At the r²SCAN+rVV10 level, tetragonal Zn₃F₇ (space group I4̄m2, tetragonal) shows a max. atomic moment of 0.14 μ_B, a saturation magnetic polarisation Js of 0.07 T, a Fermi-level spin polarization magnitude of 39 % and an E(lowest non-FM order) − E(FM) of 10 meV per magnetic atom.

According to DFT (PBE), hexagonal AcAu₂ (space group P6/mmm, hexagonal) has an average volume per atom of 27 A^3/atom.

According to r²SCAN, for one domain at 0 K, orthorhombic LiDyTi₂O₆ (space group Pmn2₁, orthorhombic) has a magnitude of the longitudinal piezoelectric coefficient d33 along c of 4.6 pC/N.

At the DFT (r2SCAN) level, rhombohedral NaAsP₂Se₃S₃ (space group R3, rhombohedral) shows a formation enthalpy of -0.4 eV/atom.

At the DFT (PBEsol) level, SrAgScS3 (space group Cmcm) shows a ρ_calc of 4.52 g/cm³.

At the DFT (PBE) level, orthorhombic V₂MoB₄ (space group Immm, orthorhombic) shows an average volume per atom of 9 A^3/atom.

At the DFT (PBEsol) level, monoclinic Cu₂CoRhO₄ (space group C2/m, monoclinic) shows a net spin moment of 0.0 μB/atom.

At the DFT (r2SCAN) level, orthorhombic TbCoNiSi₆ (space group Cmcm, orthorhombic) shows a formation enthalpy of -0.5 eV/atom.

At the PBEsol, from the optical spectrum level, hexagonal CaGaAl (space group P6̄m2, hexagonal) (wavelength: 300, thickness: 10) shows a plasma frequency ωp of the free electrons of 5.66 eV.

According to r²SCAN+rVV10, from the optical spectrum, rhombohedral LiBe₂O₂ (space group R3̄m, rhombohedral) has a plasma frequency ωp of the free electrons of 3.56 eV.

At the linear response in PBEsol level, orthorhombic CaRhSi₂ (space group Cmcm, orthorhombic) shows an EPC constant λ of 0.83.

According to DFT (r2SCAN), tetragonal Pd₄Be₃Al (space group P4/mmm, tetragonal) has an electrical resistivity due to phonon scattering at 300 K in the direction of highest conductivity, calculated with r²SCAN of 7.14 μΩ cm, a ρ_max/ρ_min over crystal directions in r2SCAN of 1.49, a ρph(77 K) from Ziman's formula with r2SCAN of 1.26 μΩ cm, a relative temperature coefficient of the electron-phonon resistivity, d(ln ρ)/dT, at 300 K of 0.39 % per K, a Drude relaxation time at 300 K (r2SCAN) of 13.2 fs and a r2SCAN plasma frequency of 6.36 eV.

According to an optimally tuned hybrid (PBE-based, with a spin-orbit correction), tetragonal SrAcAlO₄ (space group I4mm, tetragonal) has a calculated Eg,dir − Eg,fund (OT hybrid functional) of 0.13 eV.

According to r²SCAN+rVV10, Ba2Sr4N3H3 (space group Cm) has a net spin moment of 0.0 μB/atom.

At the DFT (r2SCAN) level, CsCl-type RuSi shows an average volume per atom of 12 A^3/atom.

According to hybrid DFT (HSE06), LiIn(CO3)2 (space group R-3) has an average volume per atom of 10 A^3/atom.

At the hybrid DFT (HSE06) level, orthorhombic Cs₂TeS₂ (space group Imm2, orthorhombic) shows a calculated energy band gap of 1.9 eV.

At the r²SCAN+rVV10 level, tetragonal CsMnSb (space group P4/nmm, tetragonal) shows an average electron effective mass of 0.49 mₑ.

According to r²SCAN+rVV10 with independent particles and r²SCAN+rVV10's gap, where absorption reaches 1 per μm, RbZnAs (space group P63/mmc) has a photon energy at which the absorption coefficient reaches 1 μm⁻¹ of 0.78 eV.

According to Slack's formula on PBEsol's elastic constants, La4Ac2O6Te3 (space group I4/mmm) has a κ_lat at 300 K from Slack's equation of 2.8 W/(m K).

At the DFT (r2SCAN) level, monoclinic CaLuO(BO₃) (space group P2₁/m, monoclinic) shows an average volume per atom of 13 A^3/atom.

According to PBEsol, Reuss's bound at 300 K, orthorhombic ordered Ga₀.₂Al₀.₈ (space group Cmcm, orthorhombic) has a Reuss lower bound on the bulk modulus at T = 300 K from GGA-PBEsol of 69 GPa.

At the DFT (r2SCAN) level, PbSb2O6-type CaSb₂O₆ shows an average volume per atom of 13 A^3/atom. In the lab, it shows a volume of 13.27 Å³/atom (294 K, diffraction).

At the r²SCAN+rVV10 level, hexagonal Ta₂HS₄ (space group P6̄m2, hexagonal) (remark: the magnetic order is undecided) shows a max. atomic moment of 0.31 μ_B, a saturation magnetic polarisation Js of 0.07 T, a Fermi-level spin polarization magnitude of 58 % and an E(lowest non-FM order) − E(FM) of 0.0 meV per magnetic atom.